We ran PBE on TaZrNbO₆ (P3m1, no. 156) and found that its DOS near EF (about ±0.2 eV) is 0.792 states/eV per atom.
When Hf2MoN3 (P-3m1) (on the lattice of Hf2ZrN3) is calculated with revPBE, the DOS near EF (about ±0.2 eV) is 0.479 states/eV per atom.
When LaSi2 (I4/mmm) is calculated with vdW-DF-cx, the DOS near EF (about ±0.2 eV) is 0.473 states/eV per atom and the mean carrier speed at the Fermi energy is 6.576 10⁵ m/s.
When NbTe₄ (P4/mcc, no. 124) is calculated with PBE, the cell volume per atom is 30.5 Å³/atom. In the lab, it shows a volume of 28.88 Å³/atom (diffraction).
When Ti₂BiNaO₆ (Cmm2, no. 35) (under 4 GPa pressure) is calculated with LDA, the computed energy band gap is 2.19 eV. Measurements on Na0.5Bi0.5TiO3 (alloy, R3c) at ambient pressure find an optical gap of 3.03 eV (ceramic, UV-visible).
We ran revTPSS on ordered Sn₂.₅Ge₀.₅C₂ (R3m, no. 160) and found that its DOS near EF (about ±0.2 eV) is 0.307 states/eV per atom.
We ran MEAM (force field) on Al₅NiCo₄ (P4/m, no. 83) ((001) biaxial strain, ε = -1.2%) and found that its strain-induced change in total energy is 2.731 meV/atom and its mean in-plane normal stress in the tension-positive convention is -3.203 GPa.
When TaFeSr₂O₆ (P4/mmm, no. 123) is calculated with r2SCAN, the DOS near EF (about ±0.2 eV) is 0.143 states/eV per atom, the DOS spin polarization near EF is -67.46 % and the highest spin magnetic moment among all atomic sites is 4.005 μB.
When BiGaNi₂ (Pmn2₁, no. 31) (ε_[001] = -1.5%, uniaxial) is calculated with PBE, the maximum first-shell Bi–neighbour separation r_max is 3.426 Å and the mean ε_trans is 0.603 %.
We ran PBEsol on FePt (Pm3̄m, no. 221) (remark: not the ground state) and found that its ρ_calc is 15.26 g/cm³, its average nearest-neighbor distance ⟨dNN⟩ is 2.608 Å, its lattice constant a is 3.011 Å and its average of the 8 shortest interatomic distances from the Pt site is 2.608 Å. In experiments on FePt (tetraferroplatinum, tetragonal, P4/mmm), the density is 15.16 g/cm³.
When Al3InP4 (P-43m) (-0.5% biaxial strain in the (001) plane) is calculated with B3LYP, the computed energy band gap is 3.11 eV.
When fcc Rh is calculated with PBEsol, the bulk modulus K is 298 GPa. Experiment gives Rh (Fm-3m) a bulk modulus of 275 GPa (fcc).
When Al₂S₃ (R3̄c, no. 167) is calculated with PBE, the ρ_calc is 2.836 g/cm³, the average nearest-neighbor distance ⟨dNN⟩ is 2.394 Å, the lattice constant a is 6.081 Å, the length of lattice vector c is 16.47 Å and the average of the 6 shortest interatomic distances from the Al site is 2.432 Å. Experimentally, it has a density of 2.36 g/cm³ (γ).
When Ga₂CuInO₄ (P6̄m2, no. 187) is calculated with PET-OMAD-S (machine-learned potential), the cell volume per atom is 11.8 Å³/atom.
We ran PET-OMat-S (machine-learned potential) on AuTe2I (Pmma) (-1.6% uniaxial strain along [010]) and found that its cell volume per atom is 32.0 Å³/atom. In experiments on unstrained AuTe2I (Pmma), the volume is 30.24 Å³/atom (diffraction).
We ran r2SCAN on RhRu₅NbTa (Pmm2, no. 25) and found that its computed energy band gap is 0.00 eV.
We ran PBEsol on rutile (TiO₂) (+2% [001] uniaxial strain, lateral dimensions fixed) and found that its computed energy band gap is 1.78 eV. Experiment gives unstrained TiO2 (rutile, P42/mnm) a band gap of 3.0 eV (bulk).
We ran PET-OMat-S (machine-learned potential) on ordered RuSn₀.₅Si₀.₅ (P6̄m2, no. 187) and found that its formation enthalpy is -0.01 eV/atom.
When gray tin (Sn) is calculated with PET-MAD-S 1.6 (machine-learned potential) (remark: without LO-TO splitting), the highest phonon wavenumber at q = 0 (without LO–TO splitting) is 179 1/cm. Experiment gives Sn (diamond cubic (alpha-Sn), Fd-3m) a highest zone-centre phonon of 198 cm⁻¹ (film, 300 K, Raman spectroscopy).
When VTiN₂ (Pmm2, no. 25) ((010) biaxial strain, ε = +1%) is calculated with LAK, the DOS near EF (about ±0.2 eV) is 0.788 states/eV per atom, the mean carrier speed at the Fermi energy is 2.031 10⁵ m/s, the strain-induced change in total energy is 3.772 meV/atom and the mean in-plane normal stress in the tension-positive convention is 6.742 GPa.
We ran MS2 on Mg₆SeSTe₄ (C222, no. 21) (remark: doubtful: it includes the strain energy of another functional's geometry) and found that its formation enthalpy is -1.09 eV/atom.
We ran PBEsol on Ba2Ag2CTe (P-6m2) and found that its cell volume per atom is 26.4 Å³/atom.
We ran optB86b-vdW on GePb₃C₃Sn (P3m1, no. 156) and found that its DOS near EF (about ±0.2 eV) is 0.212 states/eV per atom.
We ran PBE on WMoS2Se2 (P-6m2) (remark: doubtful: it includes the strain energy of another functional's geometry) and found that its formation enthalpy is -0.72 eV/atom.
We ran PBE+D3(BJ) on PbCdSeTe (Pmm2, no. 25) and found that its softest optical mode frequency at q = 0 (negative if unstable) is 12.76 1/cm.
We ran HSE06 on ordered Sn₀.₂₅Ge₀.₇₅Se (Pm, no. 6) (-3.6% [010] uniaxial strain, lateral dimensions fixed) and found that its computed direct band gap is 0.984 eV.
When K₁₀N₃I (P6̄m2, no. 187) (ε_[0001] = +2.4%, uniaxial) is calculated with PBEsol, the computed energy band gap is 0.00 eV.
We ran SevenNet-l3i5 (machine-learned potential) on ordered Hf₀.₅Zr₀.₅S₂ (P2₁/m, no. 11) and found that its formation enthalpy is -1.50 eV/atom.
When ordered W₀.₈Mo₀.₂C (Cm, no. 8) is calculated with r2SCAN, the formation enthalpy is -0.22 eV/atom.
When alpha-GaPO₄ (P3₁21, no. 152) ((0001) biaxial strain, ε = +2%) is calculated with PBE+D3(BJ) (remark: doubtful), the mh* (harmonic average over directions) is 5.419 m₀.
We ran vdW-DF-cx on ScInO3 (R32) (+1% uniaxial strain along [1-100]) and found that its computed energy band gap is 2.85 eV.
When FeInNAs (P3m1, no. 156) is calculated with r2SCAN (remark: doubtful), the mean carrier speed at the Fermi energy is 5.808 10⁵ m/s.